DFT results

Task: estimate the r2SCAN meta-GGA result for Ga$_2$PtSrSi (No. 107).
Answer: phonon-limited in-plane resistivity ρ$_{ab}$ at room temperature 19.65 micro-ohm cm, e-ph resistivity at room temperature (I ∥ c) 21.17 micro-ohm cm, electron-phonon coupling strength λ 0.517 and electronic mean free path at room temperature 7.093 nm

Q: What does PET-OMAD-S+D3(BJ) (machine-learned potential) give for AlPS$_4$ (No. 82)?
A: The elastic constant C$_{44}$ is 35.42 GPa, the VRH Poisson's ratio is 0.258, the polycrystalline longitudinal sound velocity is 4.508 km/s, the isotropic aggregate V$_S$ is 2.575 km/s and the Debye temperature Θ$_D$ from the average sound velocity is 311.5 K.

Task: estimate the MACE-MPA-0 (machine-learned potential) result for Pt$_2$Ti$_2$GeSi (No. 160) (-2% (0001) biaxial strain).
Answer: average volume per atom 17 Å³ per atom

Task: estimate the r2SCAN meta-GGA result for Ti$_4$C$_2$AsP (No. 187).
Answer: E$_f$ -1.1 eV/atom

Task: estimate the GGA-PBEsol result for Hf2CGe (R3m).
Answer: bulk modulus B$_0$ 162 GPa

Task: estimate the EV93 result for Cd4MgSe2Te3 (R3m).
Answer: hole conductivity effective mass (directional harmonic mean) 0.343 m_e

Task: estimate the r²SCAN+rVV10 result for PtNi$_2$ (No. 164).
Answer: magnetization M 0.6 μB per atom

Task: estimate the r2SCAN meta-GGA result for β-cristobalite SiO2 (I-42d) (+1% uniaxial strain along [110]).
Answer: average transverse strain 0.040 %

Q: What does r2SCAN meta-GGA give for Zn$_2$SrBa$_3$As$_2$Sb$_2$ (No. 6)?
A: The cell length a is 7.899 Å, the lattice parameter b is 4.590 Å, the c-axis length is 9.869 Å, the volumetric mass density is 4.949 g/cm^3, the avg. NN distance r$_{NN}$ is 2.740 Å and the β (conventional cell) is 106.3 degrees.

When unstrained Cu2SiS3 (Cc) is measured, the band gap is 2.56 eV (powder).
Task: estimate the DFT-LDA result for monoclinic Cu$_2$SiS$_3$ (No. 9) (-1.5% (001) biaxial strain).
Answer: calculated minimum direct band gap 1.167 eV

When Ru (P63/mmc) is measured, the band gap is 0 eV (a metal, no gap).
Q: What does HISS give for Ru (No. 166)?
A: The calculated bandgap is 0.0 eV.

Q: What does r2SCAN meta-GGA give for B19 PdTi (No. 51) (+1.12% shear, axes [001] and [100])?
A: The lowest optical phonon frequency at Γ (imaginary shown as negative) is 78.65 cm^-1.